First-principles data

formula, symmetry, case, theory, remark, calculated bandgap energy [eV], measured
Li3La4ZnSbO4Te3, Cm, -, r²SCAN, -, 1.80, -
β-calcium chromite, -, -, r2SCAN+U, -, 3.18, -
Cs3AlO3, C2/m, -, G0W0 with spin-orbit coupling, -, 5.10, -
Rb2Mg7Mo12O32, R-3m, -, HSE, -, 0.00, -
orthorhombic inverse perovskite Ca3GeO, Pnma, -, HSE, -, 0.68, "Ca3GeO (Imma): band gap = 0.8 eV (powder, diffuse reflectance)"
Li2BiNbO6, R3, -, HSE, -, 2.91, -
PbSc2ZrS6, C2/m, -, DD-r2SCANH with spin-orbit coupling, -, 2.54, -
FeSiN2, Cc, -, HSE, -, 2.27, -
Co5Al3, P4/mmm, -, r²SCAN, -, 0.00, -
Zn8Ge3SiO16, P-4m2, -, evGW0, -, 4.65, -
rock salt calcium monoselenide, Fm-3m, -, HSE, -, 2.96, "band gap = 3.85 eV (NaCl type, single crystal, 2 K, indirect, X conduction band to Γ valence band)"
Ba2PdO3, Immm, -, HSE, -, 1.71, -
CsSc4Zr3N8, P-6m2, -, r2SCAN+rVV10, -, 0.08, -
AuGe16F31, P1, start: r²SCAN, GW (G0W0 from r2SCAN), -, 4.42, -
Pr3Nd2Ge3, P63/mcm, -, r²SCAN, 4f levels left out, 0.00, -
Ag16PtUTa14O48, R-3, -, r2SCANh, -, 2.44, -
NaGaGeO4, R3, -, HSE, -, 5.07, -
Zn3MoN4, P63mc, -, HSE, -, 3.65, -
CsBaVO4, Pnma, -, HSE, -, 5.65, -
Cs8Rb2AgCu4Nb4AsTe20, C2, -, r2SCAN+rVV10, -, 0.30, -
ZnSc2Se4, Fd-3m, -, HSE, -, 0.99, "band gap = 1.35 eV (powder, diffuse reflectance)"
full-Heusler ScAu2Al, -, -, revTPSS, -, 0.00, "band gap = 0 eV (a metal, no gap)"
Na3LiMg(SO4)3, Ia-3, -, r²SCAN, -, 6.05, -
AgMg2AlSe4, I-42m, -, HSE, -, 2.91, -